Formula, Space group, System, Functional, Remark, Computed band gap [eV], experimental value
SnSi7, Pmm2, -, PBEsol, -, 0.18, -
hexagonal SnSiO₄, P6₃mc, -, HSE03, -, 4.34, -
CuMnO2, C2/m, +3.6% shear strain between [001] and [010], PBEsol, not the ground state, 0.00, -
NiInSn2, P-6m2, -, PBEsol, -, 0.00, -
trigonal GaAlN₂, P3m1, +3% uniaxial strain along [0001], PBE0, -, 4.62, -
orthorhombic PbSiC₂, Pmm2, -, rSCAN, -, 0.00, -
trigonal CuP₂SbSe₆, P3̄1c, "+1.6% biaxial strain in the (11-20) plane, other dimensions held", PBE+D3(BJ), -, 0.67, -
Y2TaNbO8, C2, +0.75% uniaxial strain along [001], PBEsol, -, 3.64, -
monoclinic Hf₂ZrCN₂, Pm, -, PBEsol, -, 0.00, -
Sr2SnTiO6, P4/mmm, on the lattice of Ba2SnTiO6, vdW-DF-cx, -, 1.82, -
rhombohedral GaAlSb₂, R3m, -, HSE06@PBE, -, 0.62, -
SnO2, P6222, -, PBEsol, -, 1.86, "SnO2 (tetragonal, P42/mnm): band gap = 3.6 eV"
AuCu3-type ThSn₃, Pm3̄m, -3% biaxial strain in the (001) plane, r2SCAN, -, 0.00, "unstrained ThSn3 (L1_2, Pm-3m): band gap = 0 eV (a metal, no gap)"
monoclinic Pt₂S₂SeTe, Cm, -1% uniaxial strain along [100], LDA, -, 0.00, -
Cs2InAlH6, Fm-3m, -, HSE06, -, 0.91, -
orthorhombic FeTeSe, Pmn2₁, -0.75% uniaxial strain along [010], B3LYP, -, 1.84, -
HgCd2Te3, P3m1, on the lattice of HgZn2Te3, PBE+D4, -, 0.43, -
tetragonal PbSnSeTe, P4/mmm, -1% uniaxial strain along [110], LDA, -, 0.00, -
rhombohedral Mg₂Cd₄ZnS₇, R3̄m, -, RPBE, -, 0.68, -
rhombohedral Ga₅PAs₄, R3m, +1.5% biaxial strain in the (0001) plane, HSE03, -, 1.13, "unstrained Ga5PAs4 (alloy, F-43m): band gap = 1.62 eV (300 K)"
antifluorite Li2S, Fm-3m, -, PBE, -, 3.38, -
Zn3S2Se, P3m1, -, HSE06, -, 2.73, -
monoclinic YAlTaNbO₈, P2, -1% uniaxial strain along [010], r2SCAN, -, 3.83, -
CoBiTe, P2/m, +2.4% uniaxial strain along [100], LDA, -, 0.00, -
orthorhombic YNiC₂, Amm2, -1% biaxial strain in the (001) plane, LDA, -, 0.00, -
rhombohedral HfZr₄C₂O₃, R3̄m, -, PBE, -, 0.00, -
1T-PtSe2, P-3m1, -3% biaxial strain in the (0001) plane, MS2, -, 0.00, "PtSe2 (1T, P-3m1): band gap = 0.62 eV (film, bilayer, scanning tunneling spectroscopy)"
Sr2ZrSnO6, I4/m, -, PBE, -, 3.88, -
W2MoReSe8, P3m1, -, LAK, -, 0.00, -
trigonal Hf₅S₆Se₄, P3m1, +1% biaxial strain in the (0001) plane, PBE+D3(BJ), -, 0.28, "unstrained HfS1.2Se0.8 (alloy, CdI2-type layered hexagonal, P-3m1): band gap = 1.66 eV (300 K, optical absorption)"
Ge8SSe7, Pm, +2.4% biaxial strain in the (001) plane, HSE06@PBE, -, 1.53, -
SnGe3Se3Te, Pm, +1.5% uniaxial strain along [010], r²SCAN+rVV10, -, 0.66, -